First-principles data

B1 YbAs; r²SCAN-L; local spin moment on Yb: 0.00 Bohr magnetons; vs experimental value: ordered moment = 0.82 μB (for Yb)
pyrochlore Yb2Ti2O7; LAK; local spin moment on Yb: 0.92 Bohr magnetons; vs experimental value: ordered moment = 0.87 μB (for Yb, neutron powder diffraction)
NaYbP2S6 [P-1]; optB86b-vdW; local spin moment on Yb: 0.52 Bohr magnetons
KYbSiS4 [P21]; RPBE; local spin moment on Yb: 0.54 Bohr magnetons